Sr3CdIrO6 (R-3c): theory against experiment

### Lattice constant a
| source | value | notes |
|---|---|---|
| DFT (LDA) | 9.409 Å | calculated |
| expt. | 9.657 Å | powder |

### Lattice constant c
| source | value | notes |
|---|---|---|
| DFT (LDA) | 11.58 Å | calculated |
| expt. | 11.604 Å | powder |